Task: estimate the r²SCAN result for CaCu4Mg8 (space group I4/mmm, No. 139).
Answer: magnetic moment per atom 0.00 μB/atom

Task: estimate the r²SCAN result for Sr5FeMo4O15 (space group C2/m) (remark: the magnetic order is undecided).
Answer: magnetic moment per atom 0.00 μB/atom

Q: What does r²SCAN give for Hf2GeC (space group P63/mmc)?
A: The magnetic moment per atom is 0.00 μB/atom.

Q: What does MS2 give for Pt3Cu (space group Cmmm)?
A: The magnetic moment per atom is 0.00 μB/atom.

Q: What does r²SCAN give for Cd3V2O8 (cadmium orthovanadate) (space group P2_1, No. 4)?
A: The magnetic moment per atom is 0.00 μB/atom.

Task: estimate the r²SCAN result for IrO16Ru7 (space group Immm, No. 71).
Answer: magnetic moment per atom 0.03 μB/atom

Q: What does r²SCAN give for TlNi3Se3 (space group R-3)?
A: The magnetic moment per atom is 0.00 μB/atom.

Task: estimate the r²SCAN result for KYP2O7 (space group P21/m).
Answer: magnetic moment per atom 0.00 μB/atom

Q: What does HSE06+D3 give for Sb2Se2Te (space group R3m, No. 160)?
A: The magnetic moment per atom is 0.00 μB/atom.

Task: estimate the r²SCAN+rVV10 result for BaK2SnTe4 (space group I-42m, No. 121).
Answer: magnetic moment per atom 0.00 μB/atom

Task: estimate the r²SCAN result for pyrochlore Dy2O7Zr2 (remark: 4f moments left out).
Answer: magnetic moment per atom 0.00 μB/atom

Task: estimate the r²SCAN+rVV10 result for As4CdGe2Zn (space group I-4, No. 82).
Answer: magnetic moment per atom 0.00 μB/atom

Q: What does r²SCAN+rVV10 give for FeSb2Se4 (space group R-3m, No. 166)?
A: The magnetic moment per atom is 0.00 μB/atom.

Task: estimate the r²SCAN+rVV10 result for AsGa3S3 (space group Cm, No. 8).
Answer: magnetic moment per atom 0.00 μB/atom

Q: What does r²SCAN+rVV10 give for CrSBr (chromium thiobromide) (space group Pmmn, No. 59) (remark: the magnetic order is undecided)?
A: The magnetic moment per atom is 1.00 μB/atom.
When CrSBr (Pmmn) is measured, the saturation moment per atom is 0.9167 μB (orthorhombic layered van der Waals, single crystal, in a saturating field, magnetization).

Task: estimate the r²SCANh result for Ca7O40PbTi16 (space group Fmm2, No. 42).
Answer: magnetic moment per atom 0.00 μB/atom